DFT results

When rutile zinc fluoride is calculated with r2SCAN+rVV10, the elastic constant C33 is 210 GPa, the elastic constant C44 is 38.5 GPa and the elastic constant C66 is 89.2 GPa. In experiments on ZnF2 (P42/mnm), the C33 is 192.2 GPa, the C44 is 39.5 GPa and the C66 is 80.7 GPa.
We ran revPBE on calcium hexaboride (CaB6) (Pm-3m) and found that its elastic constant C33 is 419 GPa, its elastic constant C44 is 40.2 GPa and its elastic constant C66 is 40.2 GPa.
We ran GGA-PBEsol on europium (Eu) (Im-3m) and found that its elastic constant C33 is 20.0 GPa, its elastic constant C44 is 19.9 GPa and its elastic constant C66 is 19.9 GPa.
We ran HSEsol on hexagonal rhenium diboride (P63/mmc) and found that its elastic constant C33 is 1145 GPa, its elastic constant C44 is 302 GPa and its elastic constant C66 is 267 GPa. As measured, it has a C33 of 1023 GPa (hexagonal ReB2 type, 295 K, resonant ultrasound spectroscopy), a C44 of 269 GPa (hexagonal ReB2 type, 295 K, resonant ultrasound spectroscopy) and a C66 of 241 GPa (hexagonal ReB2 type, 295 K, resonant ultrasound spectroscopy).
We ran vdW-DF-cx on neodymium phosphate (NdPO4) (P21/c) and found that its elastic constant C33 is 205 GPa, its elastic constant C44 is 56.5 GPa and its elastic constant C66 is 53.1 GPa.
We ran AM05 on silicon (Si) and found that its elastic constant C33 is 156 GPa, its elastic constant C44 is 74.2 GPa and its elastic constant C66 is 74.2 GPa. In experiments on it, the C33 is 165.7 GPa (single crystal, literature standard; sample axes, axes 1 and 2 not cube axes) and the C44 is 79.51 GPa (300 K).
We ran BEEF-vdW on magnesium aluminate spinel and found that its elastic constant C33 is 255 GPa, its elastic constant C44 is 144 GPa and its elastic constant C66 is 144 GPa. Measurements on MgAl2O4 (Fd-3m) find a C44 of 153 GPa (298 K).
When corundum-type vanadium sesquioxide is calculated with B3LYP, the elastic constant C33 is 344 GPa, the elastic constant C44 is 89.9 GPa and the elastic constant C66 is 97.3 GPa. When it is measured, the C33 is 316 GPa (high-temperature metallic phase, 298 K) and the C44 is 80 GPa (trigonal, single crystal, 293 K, ultrasonic).
When α-arsenic telluride is calculated with vdW-DF2, the elastic constant C33 is 27.7 GPa, the elastic constant C44 is 18.6 GPa and the elastic constant C66 is 5.2 GPa.
When chalcopyrite copper indium telluride is calculated with rev-vdW-DF2, the elastic constant C33 is 60.6 GPa, the elastic constant C44 is 25.7 GPa and the elastic constant C66 is 26.4 GPa.
We ran GGA-PBE on palladium (Pd) and found that its elastic constant C33 is 201 GPa, its elastic constant C44 is 60.0 GPa and its elastic constant C66 is 60.0 GPa. Experimentally, it has a C44 of 71.7 GPa (at room temperature, on a single crystal).
When yttrium hexaboride (YB6) (Pm-3m) is calculated with HSE06+D3, the elastic constant C33 is 509 GPa, the elastic constant C44 is 36.2 GPa and the elastic constant C66 is 36.2 GPa.